With CHGNet 0.3.0+D3(BJ) (machine-learned potential), we obtain for a 2D form of CdI2-type MgI₂ (4-layer) an energy of cleavage of 0.3 J/m². With PET-MAD-S 1.6 (machine-learned potential), we obtain for orthorhombic HfTiGe₂Si₂ in F222 a bulk elastic modulus of 117 GPa. Calculations on a 2D form of monoclinic Hf₂Se₃S₃ in Pm (layer number N = 1) with vdW-DF-C09 (remark: doubtful) yield an E_vac − E_VBM of 5.6 eV. Calculations on a (110) slab of half-Heusler ScNiSb (6.4-Å-thick slab) with DFT-PBEsol yield an average nearest-neighbor distance of 2.531 angstrom, a film thickness (nucleus to nucleus) of 4.541 angstrom and a minimum interatomic distance of 2.439 angstrom. Calculations on a (111) slab of antifluorite K₂PtCl₆ in Fm3̄m (5.8-Å-thick slab) with DFT (LDA) yield an electron affinity (EA) of 4.7 eV. Calculations on hexagonal HfTiSbP in P6₃mc with PET-OMat-S (machine-learned potential) yield a ΔEf of -0.9 eV atom⁻¹. With DFT-PBEsol, we obtain for hexagonal CsRbMg₂Cl₆ in P6̄m2 a reciprocal of the direction-averaged inverse hole effective mass of 2.088 m_e. With DFT-PBE, we obtain for monoclinic TiPtSi₂ in Pm a DOS within ~0.4 eV of EF of 0.586 states/eV per atom. Calculations on YSi2 in P6/mmm with DFT-PBE yield a calculated bandgap energy of 0.0 eV. In experiments on YSi2 (phase not stated), the band gap is 0 eV (metallic, no gap). With DFT-PBEsol, we obtain for a (112̄0) slab of rhombohedral HgZnSeTe in R3m (6.5-Å-thick slab) an electron affinity (EA) of 4.3 eV. With DFT (LDA), we obtain for a film, in (0001) orientation, of Sb (thickness ~15 Å, Bi replacing the outermost Sb atoms) a work function of 4.1 eV. Calculations on a (001) slab of B1 PbS (14.7-Å-thick slab) with MACE-MPA-0 (machine-learned potential) yield a γ_surf of 0.2 J/m². Calculations on hexagonal Sr₃Ca in P6₃/mmc with DFT (r2SCAN) yield an enthalpy of mixing ΔH_mix with respect to pure P63/mmc strontium and P63/mmc calcium of 9.567 meV/atom. Calculations on 2H-TaS2 in P63/mmc with PBE+D3(BJ) yield a DOS within ~0.2 eV of EF of 0.746 states/eV per atom. With DFT-PBEsol, we obtain for a V_O⁰ center (next to 1 Ag and 3 Fe) in tetragonal AgInFe₄O₈ in I4̄m2 (relative to the pure elements, supercell of 28 atoms) a formation enthalpy of 2.0 eV. Calculations on tetragonal Pb₂SSe in P4mm with hybrid DFT (HSE06) yield a calculated maximum gap around the Fermi energy of 0.626 eV and a calculated energy of the lowest unoccupied state relative to the highest occupied state of 0.626 eV. As measured, PbS0.5Se0.5 (alloy, Fm-3m) has a band gap of 0.33 eV (300 K). Calculations on a (0001) slab of rhombohedral Nb₂WMo₂ in R3̄m (13.8-Å-thick slab) with DFT (r2SCAN) yield a DOS within ~0.2 eV of EF of 0.704 states/eV per atom. With HSE06@PBE, we obtain for a (101) slab of defect stannite ZnIn₂Se₄ (10.2-Å-thick slab) a calculated bandgap energy of 1.9 eV. Experiment gives ZnIn2Se4 (I-42m) a band gap of 1.82 eV (film, 293 K, optical absorption). Calculations on the (100) surface of Rb2CdCl4 in I4/mmm (5.2 Å film) with DFT-PBEsol yield an average nearest-neighbor distance of 2.737 angstrom, a film thickness (nucleus to nucleus) of 3.708 angstrom and a minimum interatomic distance of 2.513 angstrom. Calculations on a (111) slab of antifluorite Mg₂Pb (4.0-Å-thick slab) with DFT-PBEsol yield a γ_surf of 0.5 J/m². With MACE-MPA-0 (machine-learned potential), we obtain for the (101) surface of BaNi2P2 in I4/mmm (3.8 Å film) a γ_surf of 0.8 J/m². With DFT (r2SCAN), we obtain for monoclinic K₃TaNb₂O₉ in Cm an a of 5.689 angstrom, a lattice parameter b of 5.677 angstrom, a c of 11.99 angstrom and a lattice parameter β (conventional cell) of 90.10 °. With DFT-PBE, we obtain for a Sn_Sb center in a sheet of BiSbTe₃ (site fraction 1/4) (remark: doubtful) a cell spin magnetic moment of 0.000 Bohr magnetons and a max. atomic spin moment ms of 0.000 Bohr magnetons. With revPBE, we obtain for a (100) slab of monoclinic Ni₂GeSi in P2₁ (9.3-Å-thick slab) (remark: doubtful: it includes the strain energy of another functional's geometry) a γ_surf of 0.6 J/m².